BaCuCrTe3 [P21/m], neutral Te vacancy (next to 1 Cr and 3 Cu), 24-atom cell, from the pure elements
functional: DFT (PBEsol)
defect formation energy: 2.5 eV

CdI$_2$ [P-3m1], freestanding sheet, N = 4 layers
functional: TASK
calculated minimum direct band gap: 3.676 eV
measured: CdI2 (P63mc): smallest direct gap 3.8 eV (at an unstated temperature, by optical reflectivity, on a single crystal)

SrAuP [P-6m2], point defect $\mathrm{Ag_{Au}}$, 25% Ag doping
functional: DFT (r2SCAN)
DOS within ~0.4 eV of E$_F$: 0.203 states/eV per atom

Hf$_2$Ge [I4/mcm]
functional: hybrid DFT (HSE06)
remark: doubtful: it includes the strain energy of another functional's geometry
formation energy: -0.7 eV/atom